Simulation summary

r2SCAN predicts that CaSbO3 in C2/m, monoclinic has a bulk modulus B0 of 146 GPa. r2SCAN predicts that Mo3Nb2Ti in Cmmm, orthorhombic (+1.5% biaxial strain in the (010) plane) has a volume per atom of 16.5 Å3/atom. MACE-MPA-0 (machine-learned potential) gives Ta3NaK2O9 in P-3m1, trigonal a lowest q = 0 optical phonon frequency ν_opt (minus sign if imaginary) of -31.88 cm⁻¹. r2SCAN gives Zn2LaSrSi2 in P-3m1, trigonal (+0.75% biaxial strain in the (0001) plane) a N(E) within ~0.2 eV of EF of 0.371 states/eV per atom, a total energy per atom referenced to zero strain of 1.277 meV atom⁻¹ and a half-trace of the in-plane stress tensor (compression negative) of 1.222 GPa. PBEsol gives ordered FrNa0.5Li0.5Te in P-4m2, tetragonal a lowest q = 0 optical phonon frequency ν_opt (minus sign if imaginary) of 34.95 cm⁻¹, a mean clamped-ion dielectric constant of 4.958 and a n∞ (orientational average) of 2.227. r2SCAN+rVV10 gives Ti2Au2AlGa in P-4m2 an orientationally averaged effective hole mass (harmonic average) of 1.397 mₑ. rMS-RPBEl gives Co21NiPt2 in Immm a net magnetization of 1.63 μB per atom. HSE06 gives BaLa2FeS5 in I4/mcm (spins ferromagnetic) a largest on-site spin moment of 3.458 Bohr magnetons. r2SCAN predicts that ordered Hg0.4Cd0.6S in R3m, rhombohedral has a calculated E_gap of 0.63 eV. PBEsol gives ordered Ga0.25Al0.75P0.5Sb0.5 in Amm2, orthorhombic (-3% uniaxial strain along [001]) a calculated E_gap of 0.43 eV. PBEsol predicts that Ga5NPAs3 in Cm, monoclinic (at 6 GPa) has a volume per atom of 18.3 Å3/atom. r2SCAN predicts that Cu4Co3Ta3 in P3m1, trigonal (remark: doubtful: it includes the strain energy of another functional's geometry) has a ΔEf of 0.31 eV atom⁻¹. LDA predicts that Y4SeO2 in R-3m, rhombohedral has a N(E) within ~0.2 eV of EF of 0.530 states/eV per atom. PBEsol predicts that Al2In4P5As in P3m1, trigonal (+1.6% biaxial strain in the (0001) plane, other dimensions held) has an orientationally averaged effective hole mass (harmonic average) of 0.183 mₑ, a total energy per atom referenced to zero strain of 6.364 meV atom⁻¹ and a half-trace of the in-plane stress tensor (compression negative) of 2.553 GPa. r2SCAN predicts that ordered Mg0.4Zn0.6S0.8Te0.2 in R3m, rhombohedral has a volume per atom of 22.5 Å3/atom. vdW-DF-cx gives Sc5AgSeS7 in R3m a calculated E_gap of 1.46 eV. PBEsol predicts that In2Ag4Au3 in C2/m, monoclinic has a lattice parameter along the a axis of 9.467 angstrom, a b of 4.094 angstrom, a c lattice constant of 8.800 angstrom, a mass density of 13.07 g/cm^3, a ⟨dNN⟩ of 2.872 angstrom and a conventional unit cell angle β of 111.1 deg. r2SCAN gives ordered Rb0.5K0.5Co2Te2 in C2/m, monoclinic (spins alternating (110) planes) a net magnetization of 0.00 μB per atom. r2SCAN+D3(BJ) gives ordered WSe1.25Te0.75 in P3m1, trigonal (+2% biaxial strain in the (0001) plane, other dimensions held) a total energy per atom referenced to zero strain of 10.77 meV atom⁻¹ and a half-trace of the in-plane stress tensor (compression negative) of 3.805 GPa. PBEsol gives 2H-CuGaO2 in P63/mmc (+2% uniaxial strain along [0001]) a volume per atom of 11.0 Å3/atom. Experiment gives unstrained CuGaO2 (R-3m) a volume of 11.32 Å³/atom (diffraction). r2SCAN predicts that MnCo2Pd8 in C2/m has a net magnetization of 0.99 μB per atom. PBEsol gives rock-salt ThS a bulk modulus B0 of 132 GPa. Measurements on it find a bulk modulus of 145 GPa (powder, isothermal, static compression). rSCAN predicts that B20 CrGe in P213 (-2% biaxial strain in the (001) plane) has a net magnetization of 0.93 μB per atom. rVV10 gives ScMg2As2 in P-3m1, trigonal (-1% biaxial strain in the (10-10) plane) a N(E) within ~0.2 eV of EF of 0.495 states/eV per atom, a total energy per atom referenced to zero strain of 1.305 meV atom⁻¹ and a half-trace of the in-plane stress tensor (compression negative) of -1.033 GPa.